First-principles data

At the r2SCAN level, SrGaThTaN₃ [Cmcm, No. 63] shows a bulk modulus of 125 GPa.
At the r2SCAN level, K15N16O16ClF32 [P1] shows an optical dielectric constant calculated with r2SCAN of 2.27.
At the r2SCAN level, zinc-blende CdS [F-43m] shows a bulk modulus of 60 GPa. Experimentally, CdS (hexagonal, P63mc) has a bulk modulus of 59 GPa (polycrystal, 293 K).
At the r2SCAN+D4 level, 1T-silicon ditelluride shows a calculated density of 5.58 g/cm^3 and a density of states at the Fermi level of 0.49 per eV per atom. In experiments on SiTe2 (phase not stated), the density is 4.39 g/cm³.
At the r2SCAN level, La₃N₄H₃ [Fm3̄m, No. 225] shows a total magnetic moment per atom of 0.0 Bohr magnetons per atom.
At the PBEsol level, TcGaGe [Cmcm] shows a total magnetic moment per atom of 0.0 Bohr magnetons per atom.
According to r2SCAN, ScMnAl [Imma] has a calculated density of 3.99 g/cm^3, an energy above the lowest-energy combination of other phases of 12 meV/atom, a cohesive energy E_c of 4.01 eV/atom and a density of states at the Fermi level of 0.76 per eV per atom.
At the r2SCAN level, TiVC2 [P63/mmc] shows a total magnetic moment per atom of 0.2 Bohr magnetons per atom.
At the r2SCAN level, a (100)-oriented surface of ScNi₄In [F4̄3m, No. 216] (spin-restricted) shows a work function of 3.6 eV.
At the r2SCAN+rVV10 level, lead(II) metasilicate [C2/c, No. 15] shows a volume of 15 A^3/atom. When PbSiO3 (P2/c) is measured, the volume is 14.79 Å³/atom (diffraction).
At the r2SCAN level, germanium(IV) oxide [P2/m, No. 10] shows an E_f of -1.8 eV/atom. As measured, GeO2 (phase not stated) has a formation enthalpy of -539.2 kJ/mol.
At the r2SCAN+rVV10 level, Sr₃Ni₄ [P31m, No. 157] shows an E_f of 0.0 eV/atom.